First-principles data

Compound & Symmetry & Case & Theory & Remark & Result & lab value \\
\hline
Zr$_{4}$Ti$_{4}$CuAg$_{3}$ & Cm, No. 8 & - & PBEsol & - & volume per atom 18 A^3/atom & - \\
GeZrO$_{3}$ & P4mm, No. 99 & - & LAK & - & optical transition energy (median) 6.869 eV & - \\
TaWIr3Co3 & Amm2 & - & r²SCAN & - & formation energy from the elements -0.3 eV atom⁻¹ & - \\
MgCuP & P4/nmm & - & PBEsol & - & elastic constant C$_{44}$ 58.74 GPa; Poisson's ratio from the Hill-averaged bulk and shear moduli 0.296; v$_{L}$ (polycrystal) 6.049 km s⁻¹; v$_{t}$ (polycrystal) 3.254 km s⁻¹; θ$_{D}$ from elastic constants 440.6 K & - \\
La$_{3}$Zr$_{3}$Pd$_{8}$ & R3, No. 146 & - & r²SCAN & - & formation energy from the elements -0.7 eV atom⁻¹ & - \\
Pb$_{3}$HfTiMnO$_{9}$ & P3m1, No. 156 & - & PBEsol & - & volume per atom 12 A^3/atom & - \\
HfTa2C & Cmcm & - & PBEsol & - & volume per atom 16 A^3/atom & - \\
MgTaAu$_{6}$ & P4/mmm, No. 123 & - & HSE06 & - & lowest q = 0 optical phonon frequency ν$_{opt}$ (minus sign if imaginary) 44.95 cm^-1 & - \\
EuGe2-type BaSi$_{2}$ & - & under uniaxial strain of -0.8% in the [11$\bar{2}$0] direction & r²SCAN & - & a-axis lattice constant 4.054 angstrom; lattice parameter c 5.386 angstrom; crystal density 4.215 g cm⁻³; mean nearest-neighbor separation 2.724 angstrom; shortest Si–neighbor distance in the first coordination shell 2.430 angstrom; maximum distance from Si to its first-shell neighbors 2.439 angstrom & BaSi2 (high-pressure form, EuGe2 type, P-3m1): density = 4.26 g/cm³; unstrained BaSi2 (P-3m1): a = 4.061, c = 5.293 Å (polycrystal, powder XRD) \\
SrPbO$_{3}$ & Pm$\bar{3}$m, No. 221 & - & rMS-RPBEl & - & formation energy from the elements -1.4 eV atom⁻¹ & SrPbO3 (Pnma): formation enthalpy = -949.4 kJ/mol, or -1.968 eV/atom (powder, 298.15 K, isoperibol solution calorimetry in 6M HCl) \\
IrNi$_{5}$CuAg & Immm, No. 71 & - & r²SCAN & - & magnetic moment per atom 0.5 μ_B/atom & - \\
C$_{2}$HCl$_{5}$ & P2$_{1}$/c, No. 14 & - & r²SCAN & doubtful: it includes the strain energy of another functional's geometry & formation energy from the elements -0.3 eV atom⁻¹ & - \\
MgTaPdAu & P4mm, No. 99 & - & r²SCAN & - & formation energy from the elements -0.4 eV atom⁻¹ & - \\
PtAg3Au3In5 & P3m1 & - & N12 & - & formation energy from the elements 0.0 eV atom⁻¹ & - \\
PtPdAuGa & P4mm, No. 99 & - & PBEsol & - & volume per atom 15 A^3/atom & - \\
TlInCdGeS$_{4}$ & I222, No. 23 & - & PET-MAD-S 1.6 (machine-learned potential) & - & volume per atom 25 A^3/atom & - \\